DFT results

Measurements on TaV2 (Fd-3m) find a volume of 15.29 Å³/atom (diffraction). We ran r²SCAN on C15 TaV2 and found that its volume is 14.9 Å³ per atom.
We ran r²SCAN on Gd2AgZn (space group P4/mmm) (+2% biaxial strain in the (001) plane) and found that its volume is 24.0 Å³ per atom.
When IrCo2 (space group P-3m1) ((0001) biaxial strain, ε = +1.6%) is calculated with MACE-MPA-0 (machine-learned potential), the volume is 12.7 Å³ per atom.
Experiment gives Se (P21/c) at ambient pressure a volume of 29.81 Å³/atom (299 K, diffraction). We ran HSE06+D3(BJ) on Se (space group R-3m) (at a pressure of 2 GPa) and found that its volume is 22.7 Å³ per atom.
We ran PET-MAD-S 1.6+D3(BJ) (machine-learned potential) on Li2MgHgF6 (space group P4/mmm) and found that its volume is 15.1 Å³ per atom.
We ran MACE-MPA-0 (machine-learned potential) on MgBi2O6 (space group P-31m) and found that its volume is 13.6 Å³ per atom.
When In2Bi (space group Fm-3m) is calculated with vdW-DF-cx, the volume is 34.6 Å³ per atom.
In experiments on C10H6B2F4N4 (C2/m) at ambient pressure, the volume is 11.02 Å³/atom (295 K, diffraction). We ran r2SCAN+rVV10 on C10H6B2F4N4 (space group C2/m) (at a pressure of 2 GPa) and found that its volume is 9.2 Å³ per atom.
We ran PET-OMat-S (machine-learned potential) on YCoIr4 (space group Cmmm) (at 5 GPa) and found that its volume is 16.2 Å³ per atom.
When RaMnTeO6 (space group P312) (at a pressure of 6 GPa) is calculated with PBEsol, the volume is 14.2 Å³ per atom.
When K4NiPdS4 (space group C2/m) is calculated with PBEsol, the volume is 22.8 Å³ per atom.
When Pt4NiCu5 (space group P4/mmm) is calculated with EAM (force field) (remark: doubtful: it relaxed to a cell whose proportions differ from the given one's by over 8%), the volume is 12.5 Å³ per atom.